Crystal; Symmetry; Case; Functional; Remark; Result; measured
Cs2TeCl3Br3; R3m; -; GGA-PBEsol; -; "hole mass (harmonic mean over directions) 1.704 m_e; shear modulus (Hill average) 6.38 GPa; Young's modulus (Hill average) 16.10 GPa; elastic constant C11 20.46 GPa; elastic constant C12 6.98 GPa"; -
T′-CuPr₂O₄; -; (001) in-plane biaxial strain of +0.8%; PET-OMat-S (machine-learned potential); -; "energy relative to the unstrained cell 1.814 meV/atom; mean in-plane stress, positive in tension 2.528 GPa"; -
SiGe; Cm; under biaxial strain of +3% in the (001) plane, other dimensions fixed; HSE; -; theoretical band gap 0.74 eV; Si0.5Ge0.5 (alloy, amorphous): optical gap = 1.45 eV (film, hydrogenated a-Si,Ge:H, about 50 at.% Ge, glow discharge, Tauc plot)
IrV₂Ba₃O₉; P6₃/mmc; -; r²SCAN; -; largest spin moment on one atom 0.680 μB; -
Fe7Pd; Im-3m; -; LDA; -; "density 9.226 g/cm³; mean distance to the nearest neighbour 2.440 Å; lattice constant a 5.636 Å; mean distance from the Pd site to its 8 nearest neighbours 2.440 Å"; -
In2Ga2As3P; P3m1; +1% biaxial strain in the (10-10) plane; GGA-PBEsol; -; "lattice constant c 13.70 Å; density 5.177 g/cm³; mean distance to the nearest neighbour 2.491 Å; shortest distance from As to its first shell of neighbours 2.484 Å; longest distance from As to its first shell of neighbours 2.653 Å; strain normal to the (10-10) plane -0.687 %"; -
theta-Al₂O₃; -; under biaxial strain of +3% in the (001) plane, other dimensions fixed; PET-OMAD-S+D3(BJ) (machine-learned potential); without LO-TO splitting; highest zone-center phonon frequency 789 cm-1; unstrained Al2O3 (corundum, R-3c): highest zone-centre phonon = 751 cm⁻¹ (ceramic, Raman backscattering)
CoCuRu; Imm2; using the RuIrCo cell parameters; r²SCAN; -; theoretical band gap 0.00 eV; -
PtCu₂; Immm; -; AM05; -; "density of states within about 0.2 eV of the Fermi level 0.419 states/eV per atom; mean Fermi velocity 6.411 10⁵ m/s"; -
CoAg3; P-6m2; +1% biaxial strain in the (0001) plane; EAM (force field); -; volume 15.9 Å³/atom; -
Zn₃SSeTe; P3m1; -; revPBE+D3; -; volume 23.2 Å³/atom; -
SnVS₃Se; P3m1; -; r²SCAN+rVV10; -; net magnetic moment 0.18 μB/atom; -
ZnMgCd₂Se₄; P222₁; -; PBE+D3(BJ); doubtful: it includes the strain energy of another functional's geometry; formation energy -0.73 eV/atom; -
InAg₂Au; P3m1; -; r²SCAN; -; formation energy -0.01 eV/atom; -
hexagonal MoP; -; +0.8% uniaxial strain parallel to [0001]; revPBE; -; "density of states within about 0.2 eV of the Fermi level 0.377 states/eV per atom; mean Fermi velocity 6.380 10⁵ m/s"; -
WSnO4; P4/mmm; -2.4% biaxial strain in the (110) plane; GGA-PBE; -; strain normal to the (110) plane 0.959 %; -
WSiC2; P63mc; -; GGA-PBE; -; density of states within about 0.2 eV of the Fermi level 0.362 states/eV per atom; -
Ni₂PtRuGe₄; Pm; (001) in-plane biaxial strain of +1.2%; r²SCAN; -; density of states within about 0.2 eV of the Fermi level 0.268 states/eV per atom; -
Ni₂CaO₄; I4₁/a; (001) in-plane biaxial strain of +1.2%; GGA-PBEsol; -; volume 10.8 Å³/atom; -
Zn₂HgCdS₄; P3m1; (0001) in-plane biaxial strain of +1.2%; Stillinger-Weber (force field); without LO-TO splitting; highest zone-center phonon frequency 445 cm-1; -
Hf₂Pb₃O₇; I4/mmm; -; LAK; -; theoretical band gap 2.69 eV; -
CuAl; P4/nmm; -; GGA-PBEsol; -; formation energy -0.15 eV/atom; CuAl (C2/m): formation enthalpy = -9.8 kcal/mol (298 K)
Heusler InNi₂Mg; Fm3̄m; -; GGA-PBE; -; "density 7.180 g/cm³; mean distance to the nearest neighbour 2.681 Å; lattice constant a 6.191 Å; mean distance from the Ni site to its 8 nearest neighbours 2.681 Å"; a = 6.167 Å (Cu2MnAl type)
BiSbTe₃; -; freestanding sheet, +1.5% equibiaxial in-plane strain; PBE+D3; -; "energy relative to the unstrained cell 3.698 meV/atom; mean in-plane stress, positive in tension 1.171 N/m"; -
NiBaSTe; Pmm2; -; WC; -; formation energy -1.04 eV/atom; -
CuAgCo₂; R3m; -; SevenNet-0 (machine-learned potential); -; "elastic constant C44 22.23 GPa; Poisson's ratio (Hill average) 0.369; longitudinal speed of sound in a polycrystal 4.229 km/s; transverse speed of sound in a polycrystal 1.929 km/s; elastic Debye temperature 275.6 K"; -
WTa₄N₅; P6̄m2; -; PET-OMat-S (machine-learned potential); without LO-TO splitting; highest zone-center phonon frequency 607 cm-1; -
BaMnSbBi; I4/mmm; -; HSE; -; net magnetic moment 0.00 μB/atom; -
PbK₄P₂; R3̄m; -; r²SCAN+SOC; -; density of states within about 0.2 eV of the Fermi level 0.881 states/eV per atom; -
In4AlN5; R-3m; -; SevenNet-l3i5 (machine-learned potential); -; bulk modulus 181 GPa; -
Y2Zr2O7; Fd-3m; -; PBE0@PBE; -; theoretical band gap 5.36 eV; -
Ga₃In₂Sb₅; Imm2; -; PET-MAD-S 1.6 (machine-learned potential); -; volume 31.3 Å³/atom; -